DFT results

1. C2 Ge1 Mn6 Zn1 in P4/mmm, #123: DFT (LDA) elastic stiffness constant C12 115.4 GPa, elastic stiffness constant C13 117.1 GPa, elastic stiffness constant C33 500.6 GPa, elastic stiffness constant C44 90.96 GPa
2. Co in Fm-3m: DFT (LDA) elastic stiffness constant C12 220.1 GPa, elastic stiffness constant C44 182.3 GPa, largest local spin magnetic moment μ_spin 1.618 Bohr magnetons, Poisson's ratio νH in the Hill approximation 0.295, polycrystalline P-wave velocity 6.787 km/s, transverse elastic wave velocity in the polycrystal 3.662 km/s [observed: C12 = 160 GPa (298 K), C44 = 92 GPa (298 K), Poisson's ratio = 0.337 (β (fcc), 298 K); Co (P63/mmc): transverse speed of sound = 3.04 km/s (polycrystal); Co (cubic close-packed (fcc), nanocrystalline, Fm-3m): ordered moment = 1.8 μB (film, 21.6 nm, for Co, 300 K, SQUID magnetometry); Co (fcc + hcp): longitudinal speed of sound = 5.749 km/s (polycrystal, cast, mixed 33% fcc and 67% hcp)]
3. awaruite (Ni3Fe): DFT-PBEsol elastic stiffness constant C12 180.0 GPa, elastic stiffness constant C44 148.0 GPa, largest local spin magnetic moment μ_spin 2.816 Bohr magnetons, Poisson's ratio νH in the Hill approximation 0.293, polycrystalline P-wave velocity 6.410 km/s, transverse elastic wave velocity in the polycrystal 3.471 km/s [observed: C12 = 148 GPa (298 K), C44 = 124 GPa (298 K), ordered moment = 2.97 μB (Cu3Au type, for Fe, ordered, neutron diffraction)]
4. FePd in P-6m2: DFT-PBEsol elastic stiffness constant C12 155.6 GPa, elastic stiffness constant C13 123.8 GPa, elastic stiffness constant C33 344.3 GPa, elastic stiffness constant C44 62.59 GPa, largest local spin magnetic moment μ_spin 2.812 Bohr magnetons, Drude plasma energy ħω_p averaged over directions 6.033 eV [observed: FePd (CuAu type, P4/mmm): ordered moment = 2.9 μB (for Fe, ordered state)]